{"formula": "monoclinic Cu₂MgGeS₂Te₂", "sg": "C2", "xc": "SevenNet-l3i5 (machine-learned potential)", "average volume per atom [A^3/atom]": 24}
{"formula": "monoclinic Mo₄Ru₆CoNi", "sg": "Cm", "case": "+0.75% uniaxial strain along [001]", "xc": "DFT-PBEsol", "average volume per atom [A^3/atom]": 14}
{"formula": "D022 NbPd3", "sg": "I4/mmm", "xc": "mBEEF", "average volume per atom [A^3/atom]": 15, "measured": "volume 14.90 Å³/atom (diffraction)"}
{"formula": "cubic NiIr₃Ga₄", "sg": "Im3̄m", "xc": "DFT-PBEsol", "average volume per atom [A^3/atom]": 13}